Ti2SiGe (Amm2) by LAK => cell volume per atom 15.7 Å³ per atom
Rh6TiW (P-6m2) by GGA-PBEsol => density of states N(E) averaged over approximately EF ± 0.2 eV 0.672 states/eV per atom, Voigt–Reuss–Hill shear modulus 152.1 GPa, Young's modulus (Voigt–Reuss–Hill average) 388.7 GPa, elastic tensor component C11 508.6 GPa, elastic tensor component C12 181.6 GPa, elastic tensor component C13 171.3 GPa
Cd4SeTe3 (Pmm2) by Stillinger-Weber (force field) => cell volume per atom 32.3 Å³ per atom
AlGa2AsSeS2 (Cm) by r²SCAN => conduction-band effective mass 0.18 mₑ
Pb3BaS4 (Cmmm), uniaxial strain ∥ [010]: -0.8% by GGA-PBEsol => energy relative to the unstrained structure 0.744 meV atom⁻¹, stress along the uniaxial loading direction (positive for tension) -1.115 GPa
ZnAu2Hf (P4/mmm) by OFR2 => density of states N(E) averaged over approximately EF ± 0.2 eV 0.604 states/eV per atom, ⟨vF⟩ 6.075 10⁵ m/s
Ag2BeGeSe4 (I-4) by GGA-PBEsol => bulk modulus B 63 GPa
full-Heusler GaMnCo2 by r²SCAN => formation enthalpy -0.25 eV per atom; vs experimental value: formation enthalpy -120 kJ/mol (powder, 298 K, high-temperature direct synthesis calorimetry)
Ba2SH2 (P-3m1), at 4.5 GPa by r2SCAN+D3(BJ) => computed band gap 2.41 eV
Si5CGe4 (I-4m2) by GGA-PBEsol => θD^el 477.4 K
ZnCd2MgS4 (P-42m), keeping the MgCd2ZnSe4 lattice by r²SCAN => computed lowest direct band-gap energy E_dir 1.830 eV
BSeF (P3m1) by PET-MAD-S 1.6+D3(BJ) (machine-learned potential) => lowest zone-center optical phonon frequency (negative if imaginary) 210.4 1/cm, average κL at room temperature 17.30 W/(m K), basal-plane (⊥ c) lattice thermal conductivity at room temperature 25.07 W/(m K), lattice contribution to the c-axis thermal conductivity at room temperature 1.766 W/(m K), average lattice thermal conductivity of the isotopically pure crystal at room temperature 18.08 W/(m K)